With PBEsol, we obtain for orthorhombic ZnCd₂MgO₄ [Amm2] an average volume per atom of 14 Å³/atom.
Calculations on trigonal In₄Al₂AsBi₅ [P3m1] with PBEsol yield an average volume per atom of 34 Å³/atom.
With r2SCAN+D3(BJ), we obtain for rhombohedral In₄Se₃S [R3m] (pressure: 1 GPa) an average volume per atom of 28 Å³/atom.
With PET-MAD-S 1.6 (machine-learned potential), we obtain for LuRh3B2 [P6/mmm] an average volume per atom of 13 Å³/atom.
Calculations on rhombohedral HfSeH₂ [R3m] with rev-vdW-DF2 yield an average volume per atom of 12 Å³/atom.
With rVV10, we obtain for monoclinic MoZrHf₂Se₈ [C2/m] (remark: not the ground state) an average volume per atom of 25 Å³/atom.
Calculations on monoclinic MgC₂ [C2/m] with HSE06 yield an average volume per atom of 12 Å³/atom.
Calculations on tetragonal Hf₄CN₃ [I4/mmm] with PBEsol yield an average volume per atom of 12 Å³/atom.
Calculations on rhombohedral InBNP [R3m] (pressure: 10 GPa) with PBEsol yield an average volume per atom of 13 Å³/atom.
With rVV10, we obtain for 2H-VSe₂ [P6₃/mmc] an average volume per atom of 21 Å³/atom.
Calculations on hexagonal Al₃ZnTi₂ [P6₃/mmc] with PBEsol yield an average volume per atom of 15 Å³/atom.
With HISS, we obtain for cubic Ir₃RuSr₈ [Pm3̄m] (-1% axial strain in the [111] direction) an average volume per atom of 32 Å³/atom.
Calculations on tetragonal Ti₃MoC₄ [I4/mmm] with GFN1-xTB (tight binding) yield an average volume per atom of 10 Å³/atom.
Calculations on RbHS [P21/m] with r2SCAN yield an average volume per atom of 27 Å³/atom.
With r2SCAN, we obtain for TiAgZn [P-6m2] an average volume per atom of 16 Å³/atom.
Calculations on monoclinic Al₄CaSrO₈ [Pm] with rigid-ion Morse (force field) yield an average volume per atom of 11 Å³/atom.
Calculations on hexagonal PdCo₃Ni₂ [P6̄m2] ((112̄0)-plane biaxial strain: -1%) with HISS (remark: doubtful: the cell isn't fully relaxed) yield an average volume per atom of 13 Å³/atom.
With LDA, we obtain for rutile-type SiO₂ an average volume per atom of 8 Å³/atom. Measurements on it find a volume of 7.75 Å³/atom (diffraction).
With LDA, we obtain for orthorhombic CuK₂Cl [Cmcm] an average volume per atom of 29 Å³/atom.
Calculations on trigonal TiSi₂O₆ [P3̄1m] with PBEsol yield an average volume per atom of 9 Å³/atom.
Calculations on cubic Cu₄ZrMg₃ [Im3̄m] with PET-OMat-S (machine-learned potential) yield an average volume per atom of 16 Å³/atom.
Calculations on orthorhombic NbInO₄ [P2₁2₁2] with LDA yield an average volume per atom of 12 Å³/atom. In the lab, NbInO4 (P2/c) shows a volume of 11.96 Å³/atom (diffraction).
Calculations on monoclinic NbLaCa₂O₆ [C2/m] with SevenNet-0 (machine-learned potential) yield an average volume per atom of 15 Å³/atom.
With PBEsol, we obtain for tetragonal Ni₂LaAs₂ [I4/mmm] ((001)-plane biaxial strain: +0.75%) an average volume per atom of 17 Å³/atom.
With PET-OMat-S (machine-learned potential), we obtain for rhombohedral Pd₃TeSe [R3] an average volume per atom of 21 Å³/atom.
Calculations on 6H-ZnS (pressure: 1.5 GPa) with SCAN+rVV10 yield an average volume per atom of 19 Å³/atom. Experimentally, ZnS (16-layer polytype, P63mc) at ambient pressure has a volume of 19.78 Å³/atom (diffraction).
With SevenNet-0 (machine-learned potential), we obtain for YZr2N3 [I4/mmm] (+0.5% biaxial strain in the (001) plane) an average volume per atom of 13 Å³/atom.
With r2SCAN+rVV10, we obtain for hexagonal CuRu₅ [P6̄m2] an average volume per atom of 13 Å³/atom.
With r2SCAN, we obtain for Ga2PSb [R3m] an average volume per atom of 24 Å³/atom.
With r2SCAN+SOC, we obtain for GaV₂C MAX phase an average volume per atom of 12 Å³/atom.
With PET-OMAD-S (machine-learned potential), we obtain for tetragonal Ni₂ScSi₂ [I4/mmm] an average volume per atom of 14 Å³/atom.
With PBEsol, we obtain for TaAg2In [P2/m] an average volume per atom of 18 Å³/atom.